Simulation summary

Crystal & Space group & System & Theory & Volume per atom [A^3/atom] & observed \\
\hline
Al$_5$As$_6$In$_2$P & R3m & - & PET-OMAD-S (machine-learned potential) & 24.0 & - \\
Al$_3$As$_3$GaSb & Cm & -1.5% (100) biaxial strain & GFN1-xTB (tight binding) & 22.7 & - \\
IrScSi$_3$ & I4mm & - & r2SCAN meta-GGA & 16.2 & - \\
PdGa5 & P-62m & - & BEEF-vdW & 18.0 & PdGa5 (I4/mcm): volume = 17.33 Å³/atom (diffraction) \\
Ga$_2$InN$_3$ & Imm2 & - & r2SCAN meta-GGA & 12.7 & - \\
AgAuBiCl$_6$Tl & R3 & - & GGA-PBEsol & 27.9 & - \\
mercury selenide & Pmmn & - & N12 & 32.5 & HgSe (F-43m): volume = 28.07 Å³/atom (diffraction) \\
As$_5$Ga$_3$In$_4$Sb$_2$ & R3m & - & r2SCAN meta-GGA & 27.8 & - \\
Ba$_3$P$_2$Sb$_2$SrZn$_2$ & Pm & - & HSE06 hybrid DFT & 33.3 & - \\
Co$_3$GaSc$_2$ & R$\bar{3}$m & 2.5 GPa & GGA-PBEsol & 13.4 & - \\
AuMg$_5$ & P$\bar{6}$2m & - & HSE06 hybrid DFT & 20.1 & - \\
thortveitite-type scandium disilicate & - & +3% (100) biaxial strain & HSE06 hybrid DFT & 11.9 & unstrained Sc2Si2O7 (C2/m): volume = 11.47 Å³/atom (diffraction) \\